formula	symmetry	case	method	remark	result	lab value
Ir2RuW	Pmm2, #25	-	PBEsol	-	formation energy -0.27 eV/atom	-
Br3Cl3Cs2Pb2	R-3m, #166	2 + 2 superlattice	PBEsol	-	cell volume per atom 37.8 Å^3/atom	-
S2W	-	sheet	LDA	-	electron affinity 3.95 eV	-
Mg4S2SeTe	Pm	-	PBE	-	electron effective mass 0.22 m₀	-
GeO8SiSnZr	Pm, #6	2 + 2 superlattice	PBEsol	-	formation energy -2.33 eV/atom	-
PtSSe	-	sheet, two layers, turned 180°, Se over Pt	PBE+D3(BJ)	doubtful	VBM depth below vacuum 5.99 eV	-
PdPtNi2Zn4	Pmmm	1 + 1 superlattice	MACE-MPA-0 (machine-learned potential)	-	Hill shear modulus 46.16 GPa; Young's modulus E in the Hill approximation 124.9 GPa	-
CoNiSi4	P4/mmm, #123	1 + 1 superlattice	PBE	-	electronic density of states near the Fermi level (within about 0.4 eV) 0.186 states/eV per atom	-
NNb2O	R-3m, #166	-	PBE	-	electronic density of states near the Fermi level (within about 0.4 eV) 0.556 states/eV per atom	-
AsBiLi2Mg2	P21/m, #11	2 + 2 superlattice	PET-OMat-S (machine-learned potential)	-	bulk modulus 42 GPa	-
Ag2Mo4NiPt	Pmm2, #25	2 + 2 superlattice	PBE	-	mass density 11.53 g/cc; average distance from each atom to its closest neighbor 2.700 Å; unit cell dimension a 2.718 Å; length of lattice vector b 4.509 Å; c lattice constant 20.06 Å; Pt–neighbour distance averaged over the 12 closest atoms 2.814 Å	-
MnPtSeTe	Pma2, #28	2 + 2 superlattice	PBEsol	-	calculated bandgap energy 0.00 eV	-
AgKO6Ta2	P4/mmm, #123	1 + 1 superlattice	PBEsol	-	electron effective mass 0.39 m₀	-
Cl2Co	-	sheet, two layers, parallel, Cl over Cl	LDA	-	max. atomic spin moment ms 2.403 μ_B	-
Sb2Te3	-	sheet, two layers, parallel, Te over Sb	r2SCAN	-	calculated smallest direct gap 0.629 eV	-
rutile NbO2	-	-	LDA	-	calculated bandgap energy 0.00 eV	NbO2 (I41/a): band gap 0.88 eV
AlCdInS4	-	sheet, two layers, parallel, S over S	LDA	doubtful	electron affinity 4.41 eV	-
FeCoPdPtB4	Pm	1 + 1 superlattice	vdW-DF-cx	-	electronic density of states near the Fermi level (within about 0.4 eV) 0.310 states/eV per atom	-
InTe	-	sheet, two layers, parallel, Te over a hollow	PBE+D3(BJ)	doubtful	VBM depth below vacuum 4.97 eV	-
MoSe2	-	sheet, two layers, parallel, Se over Mo	PBEsol	doubtful	VBM depth below vacuum 5.09 eV	-
SnS2	-	sheet, two layers, turned 180°, S over S	rVV10	-	VBM depth below vacuum 6.84 eV	-
MoSeTe	-	sheet, two layers, turned 180°, Te over Se	PBE+SOC	doubtful	VBM depth below vacuum 5.36 eV	-
GaInSSe	-	sheet, two layers, turned 180°, Se over S	HSE06@PBE	-	calculated bandgap energy 1.96 eV	-
N2TiZr	P-6m2, #187	1 + 1 superlattice	RPBE	-	cell volume per atom 11.0 Å^3/atom	-
AsSI	Pnma	-	PET-OMat-S+D3(BJ) (machine-learned potential)	-	formation energy -0.37 eV/atom	-
antiperovskite Li3OBr	Pm-3m	-	MACE-MPA-0 (machine-learned potential)	-	cell volume per atom 12.8 Å^3/atom	volume 13.35 Å³/atom (diffraction)
Al2As3Ga2Sb	P3m1, #156	2 + 2 superlattice	PBEsol	-	elastic stiffness constant C44 29.25 GPa; frequency of the highest optical mode at Γ in the computed cell 350.4 1/cm; VRH Poisson's ratio 0.272; empirical-model Hv 5.286 GPa; polycrystalline longitudinal sound velocity 4.916 km s⁻¹; transverse wave speed cT in a polycrystalline solid 2.752 km s⁻¹	-
AgCuIn5Sn	P4mm, #99	2 + 2 superlattice	r2SCAN	-	cell volume per atom 22.7 Å^3/atom	-
Te2V	-	sheet	LDA	-	max. atomic spin moment ms 0.682 μ_B	-
InS	-	sheet, two layers, turned 180°, S over a hollow	HSE06@PBE	-	calculated smallest direct gap 2.086 eV	-
MoTe2	-	sheet, two layers, turned 180°, Te over a hollow	HSE06@PBE	doubtful: the step to a band edge, which was taken from another method's bands, may not hold here	calculated bandgap energy 1.45 eV	-
FeMo	P4/nmm	2 + 2 superlattice	PBE	not the ground state	electronic density of states near the Fermi level (within about 0.4 eV) 0.983 states/eV per atom; near-EF spin polarization 13.42 %; max. atomic spin moment ms 2.172 μ_B; Drude plasma energy ħω_p averaged over directions 5.334 eV; Drude ħω_p (ab-plane component) 5.315 eV; c-axis Drude plasma frequency 5.371 eV	-